DFT results

| formula | space group | system | method | remark | result | measured |
|---|---|---|---|---|---|---|
| RhAgTe₄ (100) surface | P2/m, no. 10 | 20.5 Å slab | HSE06 hybrid DFT | doubtful: it includes the strain energy of another functional's geometry | γ_surf 0.27 J/m² | - |
| Si | C2/m, no. 12 | substitutional aluminum impurity (AlSi) (site 1 of 4), 2.08% Al doping | DFT (PBEsol) | - | calculated electronic gap between occupied and empty levels 0.000 eV | - |
| Ag₂HgSiS₃Se (010) surface | Cm, no. 8 | 7.9 Å slab | SCAN+rVV10 | - | VBM depth below vacuum 6.28 eV | - |
| V₂AlC MAX phase | P6₃/mmc, no. 194 | - | OFR2 | - | density of electronic states g(E) within roughly 0.4 eV on either side of the Fermi level 0.551 states/eV per atom | - |
| Ag₇Te₃Se | Cm, no. 8 | - | DFT-LDA | - | density of electronic states g(E) within roughly 0.4 eV on either side of the Fermi level 0.345 states/eV per atom | - |
| Pd₆CuZn₂ | Fmmm, no. 69 | - | PET-OMAD-S (machine-learned potential) | - | atomic volume 13.8 Å³ per atom | - |
| Ag₂GeS₂Se (110) surface | Cmc2₁, no. 36 | 18.0 Å slab | DFT (PBEsol) | - | electron affinity (EA) 4.78 eV | - |
| Zr2PdNi3Al2 | P3m1 | neutral Ni-on-Al antisite (next to 6 Ni), 32-atom cell, from the pure elements | r2SCAN meta-GGA | - | ΔEf 1.56 eV | - |
| In₆TeS₂Se₃ | Cm, no. 8 | - | r2SCAN meta-GGA | - | me* 0.14 m_e | - |
| Nb | - | substitutional cerium impurity (CeNb), 1 in every 32 substituted | r2SCAN meta-GGA | - | lattice parameter a 3.313 angstrom; average distance from the dopant site to its 8 nearest neighbors 2.901 angstrom; relative change in volume per atom 0.741 % | - |
| ScAu₂Zn₂Ga (112̄0) surface | P3̄m1, no. 164 | 4.5 Å slab | HSE06 hybrid DFT | doubtful: it includes the strain energy of another functional's geometry | γ_surf 0.92 J/m² | - |
| MnRh2Ga | Fm-3m | Cu substituting for Mn, 1 in 8 | PBEsol+DMFT | - | largest local d moment surviving at long times in the paramagnet 3.933 Bohr magnetons; max. d-shell μ_inst 4.045 Bohr magnetons | - |
| Nb₅Cr | Cmmm, no. 65 | - | MACE-MPA-0 (machine-learned potential) | - | ΔHf 0.04 eV/atom | - |
| LaZnSi (100) surface | I4̄m2, no. 119 | 6.3 Å slab | HISS+SOC | - | calculated VBM–CBM gap 0.00 eV | - |
| SrWO₄ | C2/c, no. 15 | titanium at the tungsten position (TiW), 1 in every 4 substituted | HSE06 hybrid DFT | - | calculated largest energy gap near the Fermi level 3.578 eV; calculated electronic gap between occupied and empty levels 2.118 eV; total magnetic moment per cell 2 Bohr magnetons; largest local magnetic moment (spin contribution) 0.783 Bohr magnetons | - |
| Sb₂Se₂Te | R3m, no. 160 | sulfur at the selenium position (SSe) (6-fold site), 1 in every 14 substituted | GAM | doubtful: it includes the strain energy of another functional's geometry | substitution energy 0.08 eV | - |
| Ba₆Ni₂S₃O₅ | C2, no. 5 | - | r2SCAN meta-GGA | - | largest local magnetic moment (spin contribution) 1.306 Bohr magnetons | - |
| MnFeGe | Pnma | Si substituting for Ge, 12.5% Si | DFT (PBEsol) | - | lattice parameter a 6.347 angstrom; lattice constant b 3.183 angstrom; length of lattice vector c 7.463 angstrom; average distance from the dopant site to its 9 nearest neighbors 2.410 angstrom; relative change in volume per atom -0.817 % | - |
| Ir₃Rh₂ | I4/mmm, no. 139 | - | HSE12s | - | density of electronic states g(E) within roughly 0.2 eV on either side of the Fermi level 0.843 states/eV per atom | - |
| Rh₁₂TiAl₃ | Fmm2, no. 42 | - | PET-MAD-S 1.6 (machine-learned potential) | - | bulk modulus B 215 GPa | - |
| Hf₃Ni₄As₄ | P1, no. 1 | - | optB88-vdW | - | density of electronic states g(E) within roughly 0.4 eV on either side of the Fermi level 0.351 states/eV per atom | - |
| NbAu₂Zn₃ (101) surface | P4/mmm, no. 123 | 5.5 Å slab | r2SCAN meta-GGA | - | average nearest-neighbour interatomic distance 2.579 angstrom; slab thickness between the outermost nuclei 4.573 angstrom; minimum interatomic distance 2.489 angstrom | - |
| Ba₂CuWO₆ | I4/mmm, no. 139 | neutral missing oxygen atom (VO) (5-fold site), 30-atom supercell, referenced to the pure elements | r2SCAN meta-GGA | - | ΔEf 3.85 eV | - |
| λ-MnO₂ | - | - | N12-SX | not the ground state | largest local magnetic moment (spin contribution) 2.715 Bohr magnetons | MnO2 (rutile, P42/mnm): ordered moment = 2.34 μB (for Mn, neutron scattering) |